[rev-vdW-DF2] NaHSe (P4mm): formation energy per atom = -0.50 eV/atom [experimental value: NaHSe (II, R-3m): formation enthalpy -27.8 kcal/mol]
[MACE-MPA-0 (machine-learned potential)] AgCSe3 (R-3c) (remark: doubtful: it relaxed to a cell whose proportions differ from the given one's by over 8%): volume per atom = 23.3 Å³ per atom
[rMS-RPBEl] rhombohedral ordered NaMg0.5Hg0.5F3 (R3, No. 146), R3 chemical order, 46% hetero-pairs (remark: doubtful: it includes the strain energy of another functional's geometry): total energy with respect to the R3 configuration with 100% unlike-atom pairs = 9.862 meV atom⁻¹
[r²SCAN] cubic La2CdS4 (Fd-3m, No. 227): reciprocal of the direction-averaged inverse hole effective mass = 0.865 m₀
[r2SCAN+D3(BJ)] orthorhombic C4H10N2O4 (Pccn, No. 56), biaxially strained by +2% in the (010) plane, cell otherwise fixed: strain-induced change in total energy = 0.840 meV atom⁻¹, mean biaxial stress (tension positive) = 0.787 GPa
[PET-OMat-S (machine-learned potential)] cubic SrPd5 (F-43m, No. 216): longitudinal sound speed in the polycrystalline material = 3.946 km/s, isotropic aggregate VS = 1.808 km/s, Debye temperature ΘD from the average sound velocity = 229.4 K
[GGA-PBEsol] tetragonal Mn2CrSi (I4/mmm, No. 139) (remark: doubtful): N(E) within ~0.2 eV of EF = 1.094 states/eV per atom, spin polarization near EF = 24.25 %, maximum spin magnetic moment on a single atom = 1.695 μB, MAE per atom (> 0 for easy axis) = -0.004 meV atom⁻¹, volumetric magnetocrystalline anisotropy Kmc (positive for easy axis, negative for easy plane) = -0.057 MJ/m³, orbital moment m_orb of the most strongly magnetic element = 0.002 μB
[SG4] Ga4Al3SbAs6 (R3m): volume per atom = 23.5 Å³ per atom
[rev-vdW-DF2] CdO (Fm-3m): calculated density = 7.991 g/cc, average nearest-neighbor distance = 2.372 Å, lattice parameter a = 4.744 Å, ⟨d⟩ from the Cd site to its 2 NNs = 2.372 Å [experimental value: density 8.15 g/cm³ (293 K, crystalline), a = 4.695 Å (NaCl type, slightly oxygen-deficient, about CdO0.995)]
[HSE06] La8W2Te4SeS (C2/m): N(E) within ~0.4 eV of EF = 0.484 states/eV per atom
[GGA-PBEsol] rhombohedral ZnSnS3 (R-3, No. 148): reciprocal of the direction-averaged inverse hole effective mass = 0.501 m₀, shear modulus (VRH average) = 16.71 GPa, aggregate Young's modulus Y (VRH) = 43.38 GPa, elastic stiffness coefficient c11 = 132.1 GPa, elastic stiffness coefficient c12 = 50.36 GPa
[B3LYP] tetragonal sodium lanthanum titanate (NaLaTi2O6) (P4/mmm, No. 123), at 7.5 gigapascals: calculated smallest direct gap = 3.999 eV
[HSE06] trigonal Ti2V2Cu3 (P3m1, No. 156): formation energy per atom = 0.12 eV/atom
[MACE-MPA-0 (machine-learned potential)] orthorhombic copper zinc silicon sulfide (Cu2ZnSiS4) (Ama2, No. 40): softest optical mode frequency at q = 0 (negative if unstable) = 63.16 cm-1
[MS1] tetragonal ordered TiNi2Al0.5Ga0.5 (P4/mmm, No. 123) (remark: doubtful: the cell isn't fully relaxed): volume per atom = 12.6 Å³ per atom
[LDA] C10H24Cu2N4O8 (P-1), at 2 GPa (remark: not the ground state): net magnetization = 0.00 μB per atom
[HSE06] trigonal In2Al4N3Sb3 (P3m1, No. 156): calculated band gap = 0.00 eV
[GGA-PBEsol] α-UH2O4, +1% (100) biaxial strain (remark: doubtful): me* = 3.85 m₀
[HSE06] triclinic CaGe2O5, -0.75% (001) biaxial strain: volume per atom = 11.3 Å³ per atom [experimental value: unstrained CaGe2O5 (P-1): volume 11.35 Å³/atom (diffraction)]
[rev-vdW-DF2] monoclinic SnPtS2Te2 (P2/m, No. 10) (remark: doubtful: it relaxed to a cell whose proportions differ from the given one's by over 8%): volume per atom = 25.0 Å³ per atom
[HSE06] orthorhombic RhSn2 (Cmce, No. 64), -1% (010) biaxial strain: calculated band gap = 0.00 eV [experimental value: unstrained RhSn2 (C16, I4/mcm): band gap 0 eV (a metal, no gap)]
[GGA-PBEsol] monoclinic ordered Si0.5Ge0.5O2 (P21/c, No. 14): volume per atom = 8.6 Å³ per atom
[GGA-PBEsol] U2SbN2 (P-3m1): volume per atom = 18.0 Å³ per atom [experimental value: U2SbN2 (I4/mmm): volume 18.70 Å³/atom (diffraction)]
[r²SCAN] Y4AuZn (P4/mmm): lattice parameter a = 3.570 Å, unit-cell edge length c = 12.65 Å, calculated density = 6.364 g/cc, average nearest-neighbor distance = 3.071 Å, shortest Zn–X distance (X in the first shell) = 3.058 Å, d_max from Zn to its first coordination shell = 3.058 Å